r2SCAN run on tetragonal inverse spinel magnesium orthostannate finished: mass density = 4.76 g cm⁻³, E_hull (compound itself excluded from the hull) = -11 meV per atom, cohesive energy = 5.09 eV/atom; vs experiment: Mg2SnO4 (Fd-3m): density 4.74 g/cm³
r2SCAN run on Ni3Ga2Al in P-6m2 finished: theoretical band gap Eg = 0.00 eV
r2SCAN run on NaAu5 in P6/mmm finished: mass density = 13.62 g cm⁻³, E_hull (compound itself excluded from the hull) = -13 meV per atom, cohesive energy = 3.24 eV/atom, density of states at the Fermi energy = 0.22 per eV per atom
r2SCAN run on TaNbN₂ in P-6 finished: bulk elastic modulus = 317 GPa
r2SCAN run on Ba5Nb5O14 in P2/m finished: volume per atom = 14.3 Å3/atom
r²SCAN+U run on Cu2MoO4 in C2/c finished: bulk elastic modulus = 64 GPa
r²SCAN+rVV10 run on BeTe in F-43m finished: bulk elastic modulus = 61 GPa; vs experiment: bulk modulus 66.8 GPa (zinc blende (B3), powder, 300 K)
r2SCAN run on Mg₂S₂Cl₃ in P-1 finished: position of the hole polaron level relative to the valence band edge = 1.87 eV, hole self-trapping energy = 1.09 eV